Simulation summary

At the HSE06 level, HfV<sub>3</sub>O<sub>8</sub> in Pm shows a magnetization M of 0.2 μ_B/atom. According to optB88-vdW, InAlTe<sub>3</sub> in Cm (remark: doubtful: it includes the strain energy of another functional's geometry) has a formation enthalpy of -0.3 eV/atom. Experiment gives WO3 (P21/c) a volume of 13.24 Å³/atom (diffraction). According to PET-OMAD-S (machine-learned potential), cubic tungsten trioxide has a cell volume per atom of 14 Å^3/atom. According to r2SCAN, NaVOF<sub>3</sub> in C2/m has a magnetization M of 0.2 μ_B/atom. According to PBE, lanthanum tantalate in Cmc2<sub>1</sub> has a computed band gap E<sub>g</sub> of 3.4 eV. According to PBE0@PBE, ordered InGa<sub>0.5</sub>Al<sub>0.5</sub>O<sub>3</sub> in P-6m2 (-2.25% biaxial (0001) strain at constant perpendicular cell length) has a computed E<sub>g</sub> (direct) of 4.577 eV. According to r2SCAN, Zr5CN4 in C2/m (+1.6% biaxial strain in the (100) plane) has a longest Zr–X distance (X = first-shell neighbor) of 2.371 Å and a strain along the (100) plane normal of -0.991 %. According to SCAN, BaAl<sub>4</sub> in I4/mmm (at 1 GPa) has a cell volume per atom of 23 Å^3/atom.